- ZrWNi (#74), no spin: DFT-PBEsol mean density of states in a window of roughly ±0.4 eV centred on EF 1.230 states/eV per atom
- GeSi6 (#160), +2% biaxial strain in the (0001) plane: TPSS (remark: doubtful: a label or description may not fit the structure that was computed) electron band mass 0.29 m₀
- marcasite-type ruthenium diantimonide (#58), +1% biaxial strain in the (001) plane: DFT-PBEsol E(ε) − E(0) 4.245 meV/atom, mean in-plane stress σ∥ (positive = tensile) 3.257 GPa
- WMoSi4 (P2): RPBE theoretical energy band gap 0.00 eV
- FeSi-type ruthenium monosilicide, +1% biaxial strain in the (001) plane: DFT-PBEsol density 8.238 g cm⁻³, average nearest-neighbour interatomic distance 2.385 angstrom, shortest Si–X distance (X in the first shell) 2.385 angstrom, largest Si–ligand distance in the first coordination shell 2.949 angstrom, strain perpendicular to the (001) plane -1.056 % [measured: unstrained RuSi (cubic, T^4, P213): density = 8.3 g/cm³]
- CdHgZn2S4 (#8), -1.2% biaxial strain in the (010) plane: Stillinger-Weber (force field) E(ε) − E(0) 2.906 meV/atom, mean in-plane stress σ∥ (positive = tensile) -1.766 GPa
- HfVO4 (#31): DFT (LDA) net magnetic moment μ 0.17 Bohr magnetons per atom
- BiSb3Se3Te3, 2D sheet: DFT-PBEsol formation energy per atom -0.17 eV/atom
- TiCrCN (#160): DFT-r2SCAN (remark: not the ground state) cell volume per atom 9.4 Å³ per atom
- CsCuCl3 (C2221), -0.5% biaxial strain in the (001) plane: DFT-PBEsol cell volume per atom 25.5 Å³ per atom [measured: unstrained CsCuCl3 (P6122): volume = 26.94 Å³/atom (diffraction)]
- InGa2Al2Sb5 (R3m), +2% biaxial strain in the (0001) plane: DFT-PBE strain perpendicular to the (0001) plane -0.969 %
- 1T-hafnium disulphide (#164), -1% biaxial strain in the (0001) plane: DFT-HSE06 theoretical smallest valence-to-conduction band gap at the same k-point 2.664 eV
- HfMoSe2Te2, 2D sheet: DFT-PBE mean density of states in a window of roughly ±0.2 eV centred on EF 0.582 states/eV per atom
- FePtNi6 (#225), -1.5% uniaxial strain along [111]: DFT-PBEsol length of lattice vector a 7.083 angstrom, density 11.28 g cm⁻³, average nearest-neighbour interatomic distance 2.488 angstrom, shortest Ni–X distance (X in the first shell) 2.488 angstrom, largest Ni–ligand distance in the first coordination shell 2.520 angstrom, average lateral strain 0.383 %
- TaRuIrCo (#47), +1.6% uniaxial strain along [100], other dimensions held: DFT (LDA) mean density of states in a window of roughly ±0.2 eV centred on EF 0.838 states/eV per atom, average Fermi velocity 4.060 10⁵ m/s, E(ε) − E(0) 4.628 meV/atom, σ (uniaxial, tension positive) 7.015 GPa
- In2Ga3N5 (#160): DFT-PBEsol (remark: without LO-TO splitting) highest optical phonon frequency at Γ 697 cm-1